DFT results

At the r2SCAN+rVV10 level, Cd2 Hg1 O3 in R-3m shows a calculated minimum direct band gap of 0.618 eV.
According to HISS+SOC, a sheet of ScSe2 in P-1 (2 layers) has a calculated minimum direct band gap of 3.062 eV and a directionally averaged hole effective mass (harmonic mean) of 1.747 m₀.
When bulk CsBiS2 (β, CsSbS2 type, P21/c) is measured, the band gap is 1.43 eV. At the HSE12s level, the (001) surface of β-CsBiS2 in P21/c (7.2 Å film) shows a calculated minimum direct band gap of 2.661 eV.
According to HSE06, the (100) surface of NaCaClBr2 in Cmcm (6.2 Å film) has a calculated minimum direct band gap of 4.776 eV.
According to GW (G0W0 from r2SCAN), a 2D sheet of Hf2 S3 Se1 in Pm (thickness 1 layer) has a calculated minimum direct band gap of 2.505 eV.
In the lab, bulk As (black arsenic, Cmce) shows a band gap of 0.3 eV (direct, bulk). At the HSE06+D3(BJ) level, a 2D sheet of As (arsenic) in P-3m1 (2 layers thick) shows a calculated minimum direct band gap of 2.286 eV.
At the optB88-vdW level, the (100) surface plane of Cl2 H3 Rb5 in C2/m (t_film = 18.7 Å) (remark: doubtful) shows a calculated minimum direct band gap of 3.276 eV.
Measurements on bulk P0.5As0.5 (alloy, Cmce) find a band gap of 0.26 eV (absorption edge from polarised infrared reflection). At the HSE06+D3(BJ) level, a 2D sheet of As1 P1 in P2/m (2 layers thick) shows a calculated minimum direct band gap of 1.561 eV.